Simulation summary

* Li6UO6 (space group R-3m), +3% isotropic strain within the (0001) plane: TASK (remark: doubtful) hole mass (harmonic mean over directions) 2.484 m_e
* Mg4Pt2Ag (space group R-3m): MN12-L density of states within about 0.2 eV of the Fermi level 0.348 states/eV per atom
* InCuSc2O4 (space group P-6m2): GGA-PBEsol bulk modulus 134 GPa
* ZrW2C2 (space group Immm): HSE formation energy -0.34 eV per atom
* RaSnH6 (space group R-3): GGA-PBEsol volume 12.8 Å³ per atom
* NpS2 (space group P4/nmm): PET-OMat-S (machine-learned potential) (remark: without LO-TO splitting) highest zone-center phonon frequency 276 cm⁻¹
* CaGaP2O8 (space group C2/m): r²SCAN volume 12.0 Å³ per atom
* Pd4Cu3Sn2 (space group C2/m): GGA-PBEsol formation energy -0.35 eV per atom
* NiSnBiSb (space group Pm): PBEsol+DMFT theoretical band gap 0.00 eV
* SrRuTeO6 (space group P312), -2.25% isotropic strain within the (0001) plane: HSE net magnetic moment 0.22 μB per atom
* NaBiSn2O6 (space group C2/m): HSE theoretical band gap 3.24 eV
* Fe3Cu4 (space group R3), +4.5% biaxial strain in the (10-10) plane: PBEsol+DMFT largest lasting moment of a d shell in the paramagnet 2.202 μB, largest instantaneous moment of a d shell 2.551 μB
* C10H10Br2N2Pd (space group C2/m), -3% biaxial strain parallel to (100), zero out-of-plane strain: PBEsol+DMFT largest lasting moment of a d shell in the paramagnet 0.012 μB, largest instantaneous moment of a d shell 0.818 μB
* MnCo2Al (space group P42/mmc): GGA-PBEsol (remark: doubtful: the average over energy may be far from the value at the Fermi level itself, and can even change the other way) density of states within about 0.4 eV of the Fermi level 0.642 states/eV per atom
* W4Mo3 (space group R-3m): r²SCAN+SOC density of states within about 0.2 eV of the Fermi level 0.448 states/eV per atom
* CdO (space group Fm-3m), +0.8% biaxial strain in the (001) plane: r²SCAN+D4 theoretical band gap 0.00 eV [expt.: unstrained CdO (Fm-3m): band gap = 0.84 eV (100 K, thermoreflectance)]